{"formula": "In5Al2Sb7", "sg": "R3m", "xc": "CAM-B3LYP", "calculated Eg^dir [eV]": 2.816}
{"formula": "Sn2GeSTe2", "sg": "P3m1", "xc": "GLLB-SC", "calculated Eg^dir [eV]": 0.727}
{"formula": "β-gallia", "case": "+1% uniaxial deformation along [010]", "observed": "unstrained Ga2O3 (β, C2/m): smallest direct gap 4.9 eV (ARPES)", "xc": "LAK", "calculated Eg^dir [eV]": 3.298}
{"formula": "MgAuO2", "sg": "C2/m", "xc": "DFT-LDA", "calculated Eg^dir [eV]": 1.071}
{"formula": "Na2AuH5", "sg": "I4mm", "xc": "hybrid DFT (HSE06)", "calculated Eg^dir [eV]": 2.806}
{"formula": "HfTeHBr", "sg": "R3m", "xc": "DFT-LDA", "calculated Eg^dir [eV]": 1.773}
{"formula": "hexagonal diamond silicon", "case": "+2% (11-20) biaxial strain, out-of-plane dimension fixed", "observed": "unstrained Si (Fd-3m): smallest direct gap 3.48 eV", "xc": "hybrid DFT (HSE06)", "calculated Eg^dir [eV]": 1.563, "total energy per atom referenced to zero strain [meV atom⁻¹]": 12.06, "average of the two in-plane principal stresses (tension taken as positive) [GPa]": 4.609}
{"formula": "N3Cl (chlorine azide)", "sg": "Cmc2_1", "case": "at a pressure of 4 GPa", "xc": "HSE06+D3", "calculated Eg^dir [eV]": 3.548}
{"formula": "Ba2SrPbS4", "sg": "P2/m", "xc": "DFT (PBEsol)", "calculated Eg^dir [eV]": 2.363}
{"formula": "B3N2P", "sg": "C222", "case": "at a pressure of 1.5 GPa", "xc": "DFT (PBEsol)", "calculated Eg^dir [eV]": 1.165}
{"formula": "Tl2BiOF5", "sg": "I4mm", "xc": "DFT-LDA", "calculated Eg^dir [eV]": 2.092}
{"formula": "AgCuMgSnTe4", "sg": "I-4", "case": "-1% uniaxial deformation along [001]", "xc": "GW (G0W0@HSE06)", "calculated Eg^dir [eV]": 0.902}
{"formula": "TiPt2Se5Te", "sg": "Cm", "case": "at the lattice parameters of ZrPt2Se5Te", "xc": "evGW@r²SCAN", "calculated Eg^dir [eV]": 1.128}
{"formula": "CdHg2ZnTe4", "sg": "P-4m2", "case": "(110) biaxial strain, ε = -1%", "xc": "r²SCAN+rVV10+SOC", "calculated Eg^dir [eV]": 0.184}
{"formula": "Na5CuO4", "sg": "C2/m", "xc": "PBEsol+U+D3(BJ)", "calculated Eg^dir [eV]": 0.832}
{"formula": "SnS (tin(II) sulfide)", "sg": "P3m1", "case": "(0001) biaxial strain, ε = -0.75%", "observed": "unstrained SnS (Pnma): smallest direct gap 1.23 eV (20 K, photoreflectance)", "xc": "LDA (VWN)", "calculated Eg^dir [eV]": 1.278}
{"formula": "Ga4GeP2Se", "sg": "I-42m", "xc": "GW (G0W0@HSE06)", "calculated Eg^dir [eV]": 2.124}
{"formula": "HfS2 (hafnium disulphide)", "sg": "R-3m", "case": "-1% uniaxial deformation along [0001]", "xc": "SG4", "calculated Eg^dir [eV]": 2.001}
{"formula": "CdHfF6", "sg": "Fm-3m", "xc": "DD-r²SCANH", "calculated Eg^dir [eV]": 12.15}
{"formula": "In3Ga2P2As3", "sg": "C2", "case": "at the lattice parameters of In3Ga2P2Sb3", "xc": "hybrid DFT (HSE06)", "calculated Eg^dir [eV]": 0.203}
{"formula": "CsRb2KH4", "sg": "P4/mmm", "case": "(001) biaxial strain, ε = -4.5%", "xc": "DFT (PBEsol)", "calculated Eg^dir [eV]": 1.893}
{"formula": "CdHg2ZnTeS3", "sg": "Amm2", "xc": "B1WC", "calculated Eg^dir [eV]": 0.868}
{"formula": "ZnN2F2", "sg": "C2/m", "case": "at 0.5 GPa", "xc": "r²SCANh", "calculated Eg^dir [eV]": 6.681}
{"formula": "YScO4", "sg": "Cm", "case": "at a pressure of 9 GPa", "xc": "r²SCAN+D3(BJ)-ATM", "calculated Eg^dir [eV]": 4.332}
{"formula": "K6H4IBr", "sg": "C2/m", "xc": "hybrid DFT (HSE06)", "calculated Eg^dir [eV]": 4.685, "GH [GPa]": 7.80, "VRH Young's modulus [GPa]": 19.33, "Poisson's ratio (Hill)": 0.240, "longitudinal wave velocity of the polycrystalline aggregate [km s⁻¹]": 3.282, "polycrystalline shear wave velocity [km s⁻¹]": 1.920}
{"formula": "BaSb2Al2O7", "sg": "R32", "case": "-2.4% uniaxial deformation along [11-20]", "xc": "TPSSh", "calculated Eg^dir [eV]": 4.331}
{"formula": "NaK2I3", "sg": "I4/mmm", "xc": "DFT (r2SCAN)", "calculated Eg^dir [eV]": 4.365}
{"formula": "SnTe2 (tin ditelluride)", "sg": "Fdd2", "xc": "hybrid DFT (HSE06)", "calculated Eg^dir [eV]": 1.613}
{"formula": "AgBSe2", "sg": "Cc", "case": "at 8 GPa", "xc": "hybrid DFT (HSE06)", "remark": "doubtful", "calculated Eg^dir [eV]": 0.517}
{"formula": "AlBiSe", "sg": "P2_1/m", "case": "+2.4% axial strain along [010] at fixed cross-section", "xc": "HSE06+D3(BJ)", "calculated Eg^dir [eV]": 1.210, "total energy per atom referenced to zero strain [meV atom⁻¹]": 3.990, "uniaxial normal stress (compression negative) [GPa]": 1.894}
{"formula": "CsKLi2Te2", "sg": "P-3m1", "xc": "DFT (PBEsol)", "calculated Eg^dir [eV]": 2.404}
{"formula": "In2Ga4AlP7", "sg": "Imm2", "case": "+2% uniaxial deformation along [100]", "xc": "DFT (PBEsol)", "calculated Eg^dir [eV]": 1.050}